DFT results

r2SCAN+U run on Ni3MnFeGaO8 (R3m) finished: spin-spiral energy gain over the lowest collinear state = 0.0 meV per magnetic atom, turn angle per unit length of the magnetic spiral = 0 ° per nm, canting angle from collinear alignment of the spin spiral's closest spins that rotate relative to each other = 0.00 deg, share of the cost of twisting the spins removed by exchange frustration = 35 %
r2SCAN meta-GGA run on BaC2 (R-3m) finished: volumetric mass density = 4.63 g/cm³, signed distance to the hull of all other phases (positive above) = 110 meV per atom, energy of cohesion = 5.78 eV/atom [expt.: BaC2 (tetragonal, I4/mmm): density = 3.895 g/cm³ (X-ray)]
r2SCAN meta-GGA run on Cd8Os3Nb5O28 (R-3m) finished: magnetic moment = 0.00 μB/atom
r2SCAN+rVV10 run on Fe3Zn3As4 (P-4m2) finished: magnetic moment = 0.00 μB/atom
r2SCAN meta-GGA run on ZnHfMoO6 (Pnc2) finished: volumetric mass density = 7.07 g/cm³, signed distance to the hull of all other phases (positive above) = 86 meV per atom, energy of cohesion = 5.89 eV/atom
HSE06 hybrid DFT run on TiF2 (P4_2/mnm) finished: theoretical E_g^dir = 2.59 eV
r2SCAN+rVV10 run on Y2PtSe4 (P4_2/n) finished: V/N = 24.6 Å³ per atom
diffusion Monte Carlo on cohesion (with LDA's fixed nodes, against r2SCAN) run on Mg3BN3 (P63/mmc) finished: diffusion Monte Carlo correction to the cohesive energy = -0.06 eV/atom
HSE06 hybrid DFT run on Li2CuO2 (C2/m) finished: enthalpy of formation = -1.46 eV/atom [expt.: Li2CuO2 (Immm): formation enthalpy = -778.2 kJ/mol (powder, 298 K, oxide melt drop solution calorimetry)]
r2SCAN meta-GGA run on cubic Mg2Si finished: volumetric mass density = 2.00 g/cm³, signed distance to the hull of all other phases (positive above) = -85 meV per atom, energy of cohesion = 2.90 eV/atom [expt.: density = 1.94 g/cm³ (cubic, 298 K)]
r2SCAN meta-GGA run on PtGeO3 (Pmma) finished: volumetric mass density = 7.99 g/cm³, signed distance to the hull of all other phases (positive above) = 196 meV per atom, energy of cohesion = 4.71 eV/atom
r2SCAN+rVV10 run on YBiS3 (P2_1/m), spin-paired calculation finished: volumetric mass density = 5.50 g/cm³, energy of cohesion = 4.61 eV/atom
r2SCAN meta-GGA run on ScSbO4 (Cmmm) finished: volumetric mass density = 5.38 g/cm³, signed distance to the hull of all other phases (positive above) = -83 meV per atom, energy of cohesion = 5.54 eV/atom
r2SCAN meta-GGA run on Ti2W8Fe5 (P4_2/mnm) finished: max. atomic moment = 2.55 μ_B, spontaneous magnetization = 0.00 T, magnitude of the spin polarization at the Fermi level = 0.00 %, energy of the lowest non-ferromagnetic order relative to the ferromagnetic state = -49 meV per magnetic atom
r2SCAN+rVV10 run on Mn3Se2S (Cmcm) finished: magnetic moment = 0.00 μB/atom
r2SCAN+U run on swedenborgite BaCaCo4O7 finished: volumetric mass density = 4.93 g/cm³, signed distance to the hull of all other phases (positive above) = 14 meV per atom